DFT results

cubic CsPbF3 [Pm-3m]
functional: HSE06@PBE
calculated energy band gap: 3.78 eV

ZrO2, film with its surfaces parallel to the (100) planes, ~7 Å thick, outermost O replaced by Se
functional: HSE06@PBE
remark: doubtful: the step to a band edge, which was taken from another method's bands, may not hold here
calculated energy band gap: 1.23 eV

InI [Cmcm]
functional: BLYP
calculated energy band gap: 1.11 eV

Mg2Si [Fm-3m]
functional: HSE06@PBE
calculated energy band gap: 0.61 eV
observed: band gap = 0.77 eV (cubic)

InGaAsSb [P3m1], (11-20) surface, 8.7 Å film
functional: LAK
calculated energy band gap: 1.36 eV

ordered Ga0.4Al0.6P0.4As0.6 [Cm, monoclinic], (010)-oriented surface, 4.0 Å slab
functional: HSE06@PBE
calculated energy band gap: 2.62 eV

Sn3PbS2Se2, sheet
functional: GGA-PBE
calculated energy band gap: 1.13 eV

ordered Ga0.5Al0.5As0.75Sb0.25 [R3m, rhombohedral]
functional: HSE
calculated energy band gap: 0.42 eV

herzenbergite (SnS)
functional: r²SCAN
calculated energy band gap: 1.11 eV
observed: band gap = 1.1 eV (orthorhombic, approximate)

CuPt-ordered Ga0.5Al0.5As [R3m, rhombohedral]
functional: HSE06@PBE
calculated energy band gap: 1.32 eV

ordered Mg0.75Zn0.25Cl2 [P1, triclinic]
functional: r²SCAN
calculated energy band gap: 5.61 eV

LaNiSi2 [Cmcm, orthorhombic], (001)-oriented surface, 6.1 Å slab
functional: DFT-LDA
calculated energy band gap: 0.00 eV

Sc2Se2Te [R-3m, rhombohedral], 2D slab, 1-layer slab
functional: HSE
calculated energy band gap: 1.85 eV

CaV2O6 [C2/m, monoclinic], (110)-oriented surface, 10.4 Å slab
functional: GGA-PBE
calculated energy band gap: 2.53 eV

HfNbC2 [Pmmn], (010) surface, 4.6 Å film
functional: WC
calculated energy band gap: 0.00 eV

BaSi [Cmcm]
functional: PBE+D3
calculated energy band gap: 0.00 eV

ordered GaTe0.25S0.25Se0.5 [P3m1, trigonal]
functional: PBEsol+D3
calculated energy band gap: 0.53 eV

RbBSe3 [P21/c, monoclinic]
functional: GGA-PBEsol
calculated energy band gap: 1.46 eV

Hf2NbN3 [Cmcm, orthorhombic], (001)-oriented surface, 4.5 Å slab
functional: r²SCAN+rVV10
calculated energy band gap: 0.00 eV

ordered Hf0.5Ti0.5O2 [P21212, orthorhombic], (010)-oriented surface, 5.1 Å slab
functional: PBE+U
calculated energy band gap: 3.19 eV
observed: Hf0.5Ti0.5O2 (orthorhombic, Pbcn): optical gap = 3.42 eV (film, annealed, indirect allowed transition, XPS Hf:Ti 0.38:0.62, optical absorption)

ordered Si0.75Ge0.25O2 [C2, monoclinic]
functional: revPBE
calculated energy band gap: 5.04 eV

ordered Si1.5Ge0.5C [I-4m2, tetragonal], (100)-oriented surface, 8.2 Å slab
functional: PBE+D3(BJ)
calculated energy band gap: 0.00 eV

BaS [P63/mmc, hexagonal]
functional: r²SCAN
calculated energy band gap: 2.80 eV
observed: BaS (rock salt, Fm-3m): band gap = 3.78 eV (indirect)

CoNbO4 [C2/m, monoclinic]
functional: HSEsol
calculated energy band gap: 3.20 eV

Li2HCl [R-3m, rhombohedral], (11-20)-oriented surface, 8.3 Å slab
functional: HSE06@PBE
calculated energy band gap: 4.60 eV

SnSi2Ge3 [I-4m2, tetragonal], (100)-oriented surface, H-terminated 6.1 Å slab
functional: PBE0@PBE
calculated energy band gap: 2.38 eV

alpha-GeSe [Pnma, orthorhombic]
functional: GW (G0W0 from PBE)
calculated energy band gap: 0.88 eV
observed: band gap = 1.14 eV (orthorhombic, single crystal)

ordered In0.25Ga0.5Al0.25P [Cm, monoclinic], (010)-oriented surface, 9.9 Å slab
functional: PBE0@PBE
calculated energy band gap: 2.41 eV

PtS2 [P-3m1, trigonal], 2D slab, 2-layer-thick film
functional: HSE
calculated energy band gap: 1.50 eV
observed: PtS2 (P-3m1): optical gap = 1.6 eV (nanostructure, 1 layer)

AlN [F-43m, cubic]
functional: GGA-PBE
calculated energy band gap: 3.32 eV
observed: band gap = 5.4 eV (zincblende, indirect)

YScN2, film with its surfaces parallel to the (110) planes, around 10 Å thick, {100} surface in the parent cubic setting, substitutional Ga on the outermost Y sites
functional: GGA-PBE
calculated energy band gap: 0.26 eV

Si3H, 2D slab, Cl-terminated in place of the outermost H
functional: GGA-PBEsol
calculated energy band gap: 0.81 eV